DFT results

With SevenNet-l3i5 (machine-learned potential), we obtain for CdHg4SeTe4 [Imm2] a volume of 35.6 Å³ per atom.

With vdW-DF, we obtain for Sr2AuO2I [R-3m] a volume of 26.6 Å³ per atom.

With HSE06, we obtain for orthorhombic IrCaP [No. 26] a volume of 19.4 Å³ per atom.

Calculations on trigonal Sn2AgCo [No. 164] with r2SCAN yield a volume of 19.6 Å³ per atom.

Calculations on monoclinic HgAg2SiSe3Te [No. 8] (-1.5% equibiaxial strain in (010)) with HSE06 yield a volume of 27.0 Å³ per atom.

Calculations on YSc2As3 [I4/mmm] with r2SCAN yield a volume of 22.1 Å³ per atom.

With r2SCAN, we obtain for hexagonal CO2 [No. 180] a volume of 8.0 Å³ per atom. In the lab, CO2 (Pa-3) shows a volume of 14.82 Å³/atom (150 K, diffraction).

Calculations on rhombohedral AuSn [No. 166] with PET-OMat-S (machine-learned potential) yield a volume of 23.7 Å³ per atom. As measured, AuSn (P63/mmc) has a volume of 22.35 Å³/atom (diffraction).

Calculations on orthorhombic MgK2I4 [No. 65] with PBEsol yield a volume of 44.9 Å³ per atom.

With r2SCAN, we obtain for rhombohedral Mn6Te5S [No. 146] (+1.6% strain applied along the [11-20] axis) a volume of 23.4 Å³ per atom.

Calculations on MnZn4Sn [R3m] with r2SCAN (remark: doubtful) yield a volume of 16.4 Å³ per atom.

With EAM (force field), we obtain for monoclinic Cu4PtCo3 [No. 10] a volume of 11.7 Å³ per atom.

Calculations on rhombohedral Cu3AgCo [No. 160] (-2% equibiaxial strain in (0001)) with r2SCAN yield a volume of 12.4 Å³ per atom.

Calculations on orthorhombic CoRhIrV [No. 47] with r2SCAN yield a volume of 12.7 Å³ per atom.

Calculations on AuSnSb [P213] (+3% biaxial strain in the (001) plane) with r2SCAN yield a volume of 25.8 Å³ per atom.

With HSE06, we obtain for tetragonal CoRh2MgC [No. 123] (remark: doubtful) a volume of 12.6 Å³ per atom.

Calculations on orthorhombic CS2 [No. 62] (at 1.5 GPa) with r2SCAN+D3(BJ) yield a volume of 22.5 Å³ per atom.

Calculations on trigonal GaIn5P3Sb3 [No. 156] (+2.4% strain applied along the [0001] axis) with SG4 yield a volume of 29.1 Å³ per atom.

Calculations on trigonal CdBe2BaB2O6F2 [No. 147] with PET-OMat-S (machine-learned potential) yield a volume of 11.3 Å³ per atom.

Calculations on orthorhombic Zn3Co2Mn [No. 65] (-0.5% equibiaxial strain in (001)) with MACE-MPA-0 (machine-learned potential) yield a volume of 12.7 Å³ per atom.

With PBEsol, we obtain for rhombohedral AlGa6As6Sb [No. 160] a volume of 23.5 Å³ per atom.

With PET-MAD-S 1.6 (machine-learned potential), we obtain for triclinic GaBiAg2Se4 [No. 2] (C2/m ordering) a volume of 22.5 Å³ per atom.

Calculations on orthorhombic InPt6Pd2 [No. 44] (+1.5% equibiaxial strain in (100)) with SevenNet-l3i5 (machine-learned potential) yield a volume of 16.2 Å³ per atom.

With r2SCAN, we obtain for orthorhombic FeTaSc2 [No. 44] a volume of 18.1 Å³ per atom.

With HSE06, we obtain for hexagonal Ga4ScZr [No. 191] a volume of 17.6 Å³ per atom.

Calculations on cubic TlCaNaGe [No. 216] with PBEsol yield a volume of 24.4 Å³ per atom.

Calculations on Mg2FeIr4Ge3 [P-4m2] with PBEsol yield a volume of 16.5 Å³ per atom.

With PET-OMAD-S (machine-learned potential), we obtain for trigonal Bi2ZrHf3As2 [No. 156] a volume of 22.0 Å³ per atom.

With HSE06, we obtain for tetragonal CdK2SiTe4 [No. 121] (+2% equibiaxial strain in (110)) a volume of 35.0 Å³ per atom.

With r2SCAN+D3(BJ), we obtain for triclinic C5H6N2O5 [No. 2] (at 4 GPa) a volume of 7.5 Å³ per atom. Experiment gives C5H6N2O5 (P-1) at ambient pressure a volume of 9.51 Å³/atom (298 K, diffraction).

Calculations on 3R-AlCuO2 (+3% strain applied along the [1-100] axis) with PBEsol yield a volume of 10.1 Å³ per atom. Measurements on unstrained AlCuO2 (R-3m) find a volume of 10.04 Å³/atom (diffraction).

With PBEsol, we obtain for hexagonal Zn3Dy3Si2Ge [No. 189] a volume of 18.8 Å³ per atom.